Sc₂S₃ (C2/m), uniaxial [010] strain of +0.5%
functional: PBE
cell length a: 6.403 Å
lattice parameter b: 11.14 Å
lattice parameter c: 6.381 Å
mass per unit volume: 2.882 g/cm3
mean nearest-neighbour (NN) spacing: 2.562 Å
minimum distance from S to its nearest neighbors: 2.557 Å
measured: unstrained Sc2S3 (orthorhombic, Fddd): density 2.91 g/cm³ (298 K)

Sr2CrGe2O8 (P4bm)
functional: PBE+U
cell length a: 8.659 Å
lattice parameter c: 5.300 Å

TlGaTi₂S₆ (Pmm2), -1.6% biaxial strain parallel to (001)
functional: PBEsol
cell length a: 4.707 Å

YMn₂Sb₂ (P-3m1), at p = 6 GPa
functional: PBE
cell length a: 4.315 Å
lattice parameter c: 6.858 Å
mass per unit volume: 6.643 g/cm3
mean nearest-neighbour (NN) spacing: 2.668 Å
average nearest-neighbor distance at the 6-coordinate Y site: 3.034 Å

LiCo₂GaO₄ (C2/m), at p = 8 GPa
functional: PBEsol
cell length a: 10.72 Å
lattice parameter b: 2.776 Å
lattice parameter c: 5.027 Å
mass per unit volume: 6.106 g/cm3
mean nearest-neighbour (NN) spacing: 1.918 Å
minimum distance from Ga to its nearest neighbors: 2.077 Å

Li₂TaPO₆ (R-3)
functional: PBE
cell length a: 4.933 Å
lattice parameter c: 12.98 Å
mass per unit volume: 5.859 g/cm3
mean nearest-neighbour (NN) spacing: 1.803 Å

ordered Hf₀.₅Ti₀.₅WO₄ (Pm), uniaxial [010] strain of -1%
functional: PBEsol
cell length a: 4.829 Å
lattice parameter b: 2.889 Å
lattice parameter c: 9.666 Å
mass per unit volume: 8.890 g/cm3
mean nearest-neighbour (NN) spacing: 1.969 Å
minimum distance from W to its nearest neighbors: 1.943 Å

TaN (P6₃/mmc), -0.5% biaxial strain parallel to (11-20)
functional: r2SCAN
cell length a: 2.943 Å
lattice parameter c: 5.616 Å
mass per unit volume: 15.30 g/cm3
mean nearest-neighbour (NN) spacing: 2.203 Å
minimum distance from N to its nearest neighbors: 2.203 Å
d_max from N to its first coordination shell: 2.209 Å
measured: unstrained TaN (P63/mmc): a = 3.048, c = 4.918 Å (diffraction); unstrained TaN (phase not stated): density 13.8 g/cm³ (given as specific gravity)